DFT-r2SCAN gives Zr4BN2 in Cmcm a formation energy from the elements of -1.35 eV atom⁻¹.
r²SCAN+rVV10 gives CdGaAl3Sb4Se in R3m a formation energy from the elements of -0.32 eV atom⁻¹.
DFT-r2SCAN gives Nb$_{36}$Ga$_{17}$C$_{18}$As in P-6m2 a formation energy from the elements of -0.61 eV atom⁻¹.
r²SCAN+rVV10 predicts that CaLaMg in P4/nmm has a formation energy from the elements of -0.05 eV atom⁻¹.
r²SCAN+rVV10 gives AgOCN in P2$_1$/m a formation energy from the elements of -0.29 eV atom⁻¹. In experiments on it, the formation enthalpy is -95.4 kJ/mol, or -0.2472 eV/atom (compiled standard thermodynamic table).
DFT-r2SCAN predicts that TaPd$_5$Be$_4$ in P4/mmm has a formation energy from the elements of -0.53 eV atom⁻¹.
DFT-r2SCAN gives Hf2(CN2)N2 in P-3m1 a formation energy from the elements of -1.29 eV atom⁻¹.
DFT-r2SCAN gives RuPb in P213 a formation energy from the elements of 0.49 eV atom⁻¹.
DFT-r2SCAN predicts that Zr$_5$Zn$_4$ in P6$_3$/mcm has a formation energy from the elements of -0.23 eV atom⁻¹.
DFT-HSE06 predicts that LaIn$_3$S$_6$ in P2$_1$/m has a formation energy from the elements of -1.09 eV atom⁻¹.
DFT-HSE06 predicts that Ba$_3$Ga$_4$O$_9$ in P-1 has a formation energy from the elements of -2.40 eV atom⁻¹.
DFT-r2SCAN predicts that antiperovskite Mn$_3$RhN has a formation energy from the elements of -0.51 eV atom⁻¹.